DFT results

* Ir6Zn5Ge in Cmmm, (010) surface, 19.1 Å film: HSE06 theoretical band gap 0.00 eV
* AlS in Fm-3m: PET-OMat-S (machine-learned potential) shear modulus (Hill average) 18.46 GPa, Young's modulus (Hill average) 51.79 GPa, elastic constant C11 146.6 GPa, elastic constant C12 60.21 GPa, elastic constant C44 9.57 GPa, Poisson's ratio (Hill average) 0.403
* Sc8Si3Te4Se in R-3m, neutral scandium vacancy defect (next to 1 Se, 2 Si and 3 Te), 32-atom cell: GGA-PBEsol density of states within about 0.4 eV of the Fermi level 0.319 states/eV per atom
* Al2Os(001) surface in I4/mmm, 16.6 Å film: PET-MAD-S 1.6+D3(BJ) (machine-learned potential) surface energy 2.30 J/m2
* Mg3RhAg2 in P-3m1: GGA-PBEsol bulk modulus 89 GPa
* RhMnCaP2 in I-4m2: N12 density of states within about 0.4 eV of the Fermi level 0.493 states/eV per atom
* D019 Ir3W: BLYP density of states within about 0.2 eV of the Fermi level 0.634 states/eV per atom
* monoclinic Gd2O3 in C2/m, Ta substituting for Gd (site 1 of 3), 1 in 12: HSE06 (remark: doubtful) theoretical widest gap near the Fermi level 3.977 eV, theoretical gap between filled and empty levels 0.492 eV, net spin moment of the cell 75 μB, largest spin moment on one atom 6.837 μB; vs expt.: Gd2O3 (C2/m): optical gap 5.1 eV (roughly, at an unstated temperature, by electron energy-loss spectroscopy, on a thinned polycrystal)
* Al2AuZr2 in C2/m: rev-vdW-DF2 density of states within about 0.4 eV of the Fermi level 0.638 states/eV per atom
* Ca3Sn2O7 in Cmc21: HSE06 theoretical widest gap near the Fermi level 4.469 eV, theoretical gap between filled and empty levels 4.469 eV
* GaNi4Ta(010) surface in C2/m, 7.8 Å film: r²SCAN mean distance to the nearest neighbour 2.477 Å, distance between the film's outermost nuclei 6.366 Å, shortest distance between two atoms 2.452 Å
* chalcopyrite CdSiAs2 in I-42d, selenium substituting for silicon, 1 in 10: r²SCAN substitution energy 2.25 eV
* cubic PdSe2, niobium substituting for palladium, 1 in 8: HSE06 theoretical gap between filled and empty levels 0.000 eV
* MoTaS3Se in Cm, fluorine substituting for sulfur (site 1 of 3), 1 in 18: r²SCAN density of states within about 0.4 eV of the Fermi level 0.429 states/eV per atom
* Sr4Te3 in C2/m: GGA-PBEsol volume 39.5 Å³/atom
* FeV3Hf2 in R-3m: HSE06 density of states within about 0.4 eV of the Fermi level 0.743 states/eV per atom